DFT results

NaBiSSe in R3m, No. 160 by GGA-PBEsol (remark: doubtful) -> orientationally averaged effective hole mass (harmonic average) 0.733 m₀
Cu2Al3 in P-3m1, (10-10) surface, 3.6 Å film by DFT-LDA (remark: doubtful: the k-mesh, or the interpolation on it, may be too coarse) -> density of electronic states g(E) within roughly 0.2 eV on either side of the Fermi level 0.540 states/eV per atom
ordered GaP₀.₅As₀.₅(100) surface in Pmn2₁, No. 31, 7.9 Å thick layer by revPBE+D3(BJ) -> γ_surf 0.92 J/m2
wurtzite ZnS(101̄0) surface, 16.4 Å thick layer by HSE06@PBE -> computed lowest direct bandgap 3.470 eV; vs expt.: bulk ZnS (2H, P63mc): band gap = 3.91 eV (2 K, gap at Gamma)
Ca₂PbO₄(010) surface in Pbam, No. 55, 4.9 Å thick layer by HSE06@PBE -> ionisation energy 6.08 eV
Pb4Zr2TiSnO12 in I4mm by mBJ -> orientationally averaged effective hole mass (harmonic average) 0.746 m₀
Fe₂CoNi(110) surface in Pmmm, No. 47, 8.2 Å thick layer by GGA-PBE -> average nearest-neighbor distance 2.455 Å, separation of the film's two opposite outermost atomic planes 6.165 Å, shortest nearest-neighbor distance 2.439 Å
ordered Hf₀.₅Ti₀.₅O₂(100) surface in C2/m, No. 12, 5.0 Å thick layer by GGA-PBEsol -> E_vac − E_CBM 3.64 eV
CoNiCu₂ in Pmmm, No. 47 by GGA-PBEsol -> enthalpy of formation 0.13 eV per atom
Hf5NbC2N4 in P-3m1, Zr substituting for Hf (site 1 of 3), 20% Zr by GGA-PBEsol -> density of electronic states g(E) within roughly 0.4 eV on either side of the Fermi level 0.296 states/eV per atom
phenacite-type Ge₃N₄, Bi dopant on a Ge site (Bi_Ge), sublattice concentration 1/12 by PBE+D3(BJ) (remark: doubtful) -> computed largest energy gap near the Fermi level 0.690 eV
CdZn₂S₂Se in Cm, No. 8 by GGA-PBE -> computed largest energy gap near the Fermi level 1.120 eV, computed energy of the lowest unoccupied state relative to the highest occupied state 1.120 eV
Zr₃O in P6₃22, No. 182, neutral O interstitial (Oᵢ), supercell size: 24 atoms by r²SCAN -> density of electronic states g(E) within roughly 0.4 eV on either side of the Fermi level 0.536 states/eV per atom
Pd₂Sb₂TeSe in P2₁, No. 4 by GGA-PBEsol -> enthalpy of formation -0.41 eV per atom
ordered Sn₀.₅Ge₀.₅O₂(001) surface in P2₁/c, No. 14, 4.9 Å thick layer by RPBE -> ionisation energy 7.05 eV
ordered AlTe₀.₅Se₀.₅, neutral Te antisite on the Se site (Te_Se) in a sheet, supercell size: 36 atoms by GGA-PBEsol -> computed largest energy gap near the Fermi level 1.494 eV, computed energy of the lowest unoccupied state relative to the highest occupied state 1.494 eV
rock-salt NaBr in Fm3̄m, No. 225, neutral Br vacancy (V_Br), supercell size: 32 atoms by GGA-PBEsol -> average outward displacement of the defect's nearest neighbors -0.019 Å, displacement d_max of the most displaced host atom 0.019 Å
NbBiCl in P3m1, sheet, 3 layers by r²SCAN (remark: doubtful) -> E_vac − E_F 3.85 eV
Cs₂O(112̄0) surface in R3̄m, No. 166, 10.7 Å thick layer by DFT-LDA -> ionisation energy 2.43 eV
GeO in P4/nmm, No. 129 by r2SCAN+rVV10 -> cell volume per atom 13.6 Å^3/atom
InGaO₃(0001) surface in R3̄, No. 148, 18.8 Å thick layer by GGA-PBEsol -> average nearest-neighbor distance 1.988 Å, separation of the film's two opposite outermost atomic planes 16.73 Å, shortest nearest-neighbor distance 1.918 Å
SnBiSbTe₄ in R3m, No. 160 by r2SCAN+rVV10 (remark: doubtful: it includes the strain energy of another functional's geometry) -> enthalpy of formation -0.22 eV per atom
VCoAg(100) surface in Imm2, No. 44, 7.5 Å thick layer by GGA-PBEsol (remark: doubtful) -> E_vac − E_F 4.19 eV
PtNiGe2 in P21/m, (010) surface, 5.4 Å film by GGA-PBE -> computed E_gap 0.00 eV
WSSe in Pm, neutral Se vacancy (site 3 of 4), 24-atom cell by GGA-PBE -> computed largest energy gap near the Fermi level 0.625 eV, computed energy of the lowest unoccupied state relative to the highest occupied state 0.625 eV; vs expt.: WSSe (P3m1): optical gap = 1.89 eV (film, 1 layer, 4 K, reflectance contrast and photoluminescence)
ordered Si₀.₅Ge₀.₅(100) surface in C2/c, No. 15, 9.6 Å thick hydrogen-passivated film by AM05 -> ionisation energy 4.50 eV
RuCoIrNiSi₈ in Pmm2, No. 25 by GGA-PBE (remark: doubtful: it includes the strain energy of another functional's geometry) -> formation energy referenced to the Pmmm phases of RuCo₂NiSi₈ and RuIr₂NiSi₈ 2.744 meV/atom
Ta₂Nb₂AsP₃ in C2, No. 5 by DFT-LDA -> computed energy of the lowest unoccupied state relative to the highest occupied state 0.000 eV
RuCoGeSi in P21, (100) surface, 4.6 Å film by GGA-PBE -> net spin moment 0.11 Bohr magnetons per atom
CuCrS₂(112̄0) surface in R3m, No. 160, 5.2 Å thick layer by GGA-PBEsol -> E_vac − E_F 4.98 eV
PtNiGeSi in Pmn2₁, No. 31, Ga dopant on a Pt site (Ga_Pt), sublattice concentration 1/8 by GGA-PBEsol -> lattice parameter along the a axis 3.515 Å, b-axis length 5.555 Å, unit-cell edge length c 5.796 Å, doped-site bond distance d_avg, averaged over the 10 nearest neighbours 2.635 Å, change in cell volume per atom 0.497 %
In₃GaPSb₃ in Pmm2, No. 25, neutral Ga antisite on the Sb site (Ga_Sb) (site 2 of 3), supercell size: 32 atoms by GGA-PBEsol -> average outward displacement of the defect's nearest neighbors -0.167 Å, displacement d_max of the most displaced host atom 0.190 Å